We ran r²SCAN+SOC on Re3Ga (Pm-3n) and found that its mean atomic volume is 15 Å3/atom. When tetragonal BaIr<sub>2</sub>P<sub>2</sub> (barium iridium phosphide) (I4/mmm) is calculated with PET-OMAD-S (machine-learned potential), the Hill shear modulus is 55.77 GPa, the isotropic Young's modulus in the Voigt–Reuss–Hill (VRH) scheme is 140.6 GPa, the C<sub>11</sub> is 217.1 GPa, the C<sub>12</sub> is 92.76 GPa, the C<sub>13</sub> is 53.96 GPa and the C<sub>33</sub> is 110.6 GPa. When Li3Cu (Pm-3m) is calculated with PET-OMat-S (machine-learned potential), the mean atomic volume is 15 Å3/atom. We ran GGA-PBEsol on SrAl4 (I4/mmm) and found that its mean atomic volume is 22 Å3/atom. We ran GGA-PBE on rock-salt LaTe (Fm-3m) (at 1.5 GPa) and found that its density of states N(E) averaged over approximately E<sub>F</sub> ± 0.2 eV is 0.699 states/eV per atom, its mean magnitude of the group velocity on the Fermi surface is 6.373 10⁵ m/s, its directionally averaged bare plasma frequency is 4.907 eV and its (ρλ)_avg over directions is 13.86 10⁻¹⁶ Ω m². When TiWIrCu (P4mm) is calculated with r²SCAN, the ρ<sub>calc</sub> is 13.97 g/cm^3, the average nearest-neighbor distance is 2.613 Å, the lattice parameter a is 3.146 Å, the c is 5.853 Å and the mean bond length between the Ir site and its 14 nearest neighbours is 2.834 Å. As measured, unstrained K (Im-3m) has a plasma energy of 3.94 eV (from optical plasma edge, core polarisation neglected). We ran PBE+D3(BJ) on bcc K (-2.4% equibiaxial strain in (110), other strain components zero) and found that its density of states N(E) averaged over approximately E<sub>F</sub> ± 0.2 eV is 0.714 states/eV per atom, its mean magnitude of the group velocity on the Fermi surface is 8.368 10⁵ m/s, its directionally averaged bare plasma frequency is 4.352 eV, its (ρλ)_avg over directions is 20.72 10⁻¹⁶ Ω m², its strain energy per atom is 2.693 meV per atom and its avg. in-plane stress (+ = tension) is -0.256 GPa. We ran GW (G₀W₀@PBEsol) on OsAl2 (I4/mmm) (+1% biaxial strain in the (110) plane, other dimensions held) and found that its computed VBM–CBM gap is 0.9 eV. We ran PET-OMat-S (machine-learned potential) on HgZn2S3 (I-4m2) and found that its lowest zone-center optical phonon frequency (negative if imaginary) is 36.01 cm-1. As measured, KCl (Fm-3m) has a band gap of 8.7 eV (single crystal, direct). When rock-salt KCl (Fm-3m) is calculated with GW (G₀W₀@PBE), the computed E<sub>g</sub> (direct) is 8.177 eV. When pyrite FeS<sub>2</sub> (pressurized to 5 GPa) is calculated with GLLB-SC, the computed E<sub>g</sub> (direct) is 1.516 eV. When wurtzite BeO (P63mc) (-0.5% biaxial strain in the (0001) plane) is calculated with r²SCAN, the strain energy per atom is 0.722 meV per atom and the avg. in-plane stress (+ = tension) is -2.809 GPa. When AuCu3-type In<sub>3</sub>Y (ε<sub>biax</sub> = -1.5% in the (001) plane) is calculated with r²SCAN (remark: doubtful), the mean magnitude of the group velocity on the Fermi surface is 7.302 10⁵ m/s. In the lab, AlSb (F-43m) shows a volume of 28.86 Å³/atom (diffraction). We ran LDA on AlSb (F-43m) and found that its mean atomic volume is 28 Å3/atom. In experiments on Ga2AlN3 (alloy, P63mc), the band gap is 4.09 eV (film, photoluminescence peak). When tetragonal Ga<sub>2</sub>AlN<sub>3</sub> (gallium aluminum nitride) (I-4m2) (+1% equibiaxial strain in (001), other strain components zero) is calculated with HSE, the computed VBM–CBM gap is 3.6 eV. When TiSiO4 (F-43m) is calculated with MACE-MPA-0 (machine-learned potential) (remark: without LO-TO splitting), the ω<sub>max</sub>(Γ) is 1008 cm-1.